{"compound": "UTa3 intermetallic", "space_group": "Fm-3m, #225", "method": "r2SCAN+rVV10", "ΔEf [eV atom⁻¹]": 0.19}
{"compound": "Ru5GaAl7 intermetallic", "space_group": "I4mm, #107", "method": "DFT (r2SCAN)", "theoretical VBM–CBM gap [eV]": 0.00}
{"compound": "InNbO4", "space_group": "P2/c", "measured": "volume 11.96 Å³/atom (diffraction)", "method": "DFT (r2SCAN)", "average volume per atom [Å³/atom]": 12.1}
{"compound": "hafnia (HfO2)", "space_group": "Pbca, #61", "measured": "HfO2 (phase not stated): band gap 5.9 eV", "method": "DFT (r2SCAN)", "theoretical VBM–CBM gap [eV]": 4.56}
{"compound": "Y2NH3", "space_group": "I-42d", "method": "hybrid DFT (HSE06)", "theoretical VBM–CBM gap [eV]": 2.80}
{"compound": "Ti2Nb4N3Cl5F", "space_group": "Cm, #8", "method": "r2SCAN+D4", "crystallographic density Dx [g/cc]": 4.79, "formation energy with respect to competing phases [meV atom⁻¹]": 113, "DOS(EF) [per eV per atom]": 0.40}
{"compound": "NaCa3ZnAsSe3", "space_group": "P4/nmm, #129", "method": "r2SCAN+rVV10", "ΔEf [eV atom⁻¹]": -1.72}
{"compound": "manganese orthogermanate (Mn2GeO4)", "space_group": "Imma, #74", "method": "r2SCAN+U", "maximum on-site magnetic moment [μ_B]": 4.23, "saturation magnetization [T]": 0.00, "FM stabilisation energy against the most favourable competing order [meV per magnetic atom]": -50}
{"compound": "indium rhodium sulfide In3RhS6", "space_group": "Fdd2, #43", "method": "rev-vdW-DF2", "ΔEf [eV atom⁻¹]": -0.56}
{"compound": "Pd", "space_group": "Fm-3m", "method": "DFT (r2SCAN)", "net magnetic moment μ [Bohr magnetons per atom]": 0.42}
{"compound": "iron aluminum boride FeAl2B2", "space_group": "P4/mbm, #127", "method": "DFT (r2SCAN)", "B0 [GPa]": 197}
{"compound": "samarium ruthenium germanide Sm3Ru4Ge13", "space_group": "Pm-3n, #223", "system": "(110) slab", "method": "DFT (r2SCAN)", "surface energy [J/m²]": 1.11}